Computed values

formula, space group, system, method, remark, result, observed
monoclinic Ti5In2, C2/m, -, PBEsol, -, D(E) averaged from about 0.4 eV below to about 0.4 eV above EF 1.151 states/eV per atom, -
monoclinic Pb3ZnSTe2Se, Pm, -, PBEsol, -, mean Te NN distance 2.738 Å; mean Se NN distance 2.487 Å, -
ZrTi2Fe3, P4/mmm, "(110) surface, 6.3 Å film", PBEsol, -, calculated electronic band gap 0.00 eV, -
rhombohedral Ba2SeTe, R-3m, "substitutional Cl impurity at the Te site (Cl_Te), 1-in-7 replacement", PBEsol, -, calculated largest energy gap near the Fermi level 1.582 eV; calculated energy gap between occupied and unoccupied states 0.000 eV, -
orthorhombic CsLaCdTe3, Cmcm, "neutral Te vacancy (V_Te) (4-fold site), 36-atom host supercell", HSE06, -, calculated largest energy gap near the Fermi level 2.044 eV; calculated energy gap between occupied and unoccupied states 2.044 eV, -
tetragonal NiAu4Cu5, P4/mmm, -, r²SCAN, -, mean atomic volume 13.8 Å3/atom, -
tetragonal Mg2Pt6B, P4/mmm, "neutral Ar interstitial (Ar_i), 36-atom simulation cell, with respect to the elemental phases", r2SCAN+SOC, -, E_form 6.26 eV, -
monoclinic Mo2SSeTe2, C2/m, "two-dimensional structure, 1 monolayer", r²SCAN, doubtful: it includes the strain energy of another functional's geometry, E_form -0.51 eV per atom, -
triclinic LaAu10Ag2, P-1, "neutral Ag vacancy (V_Ag) (site 2 of 2), 26-atom host supercell", r²SCAN, -, D(E) averaged from about 0.4 eV below to about 0.4 eV above EF 0.273 states/eV per atom, -
orthorhombic CN(010) surface, Pnnm, 13.2 Å thin film, PBEsol, -, surface energy 2.11 J m⁻², -
triclinic CsHIF7, P-1, -, PET-MAD-S 1.6 (machine-learned potential), -, mean atomic volume 16.4 Å3/atom, "volume = 16.32 Å³/atom (120 K, diffraction)"
Ti2PtAgAl2, P-6m2, "(11-20) surface, 8.8 Å film", HSE03, -, D(E) averaged from about 0.2 eV below to about 0.2 eV above EF 0.789 states/eV per atom, -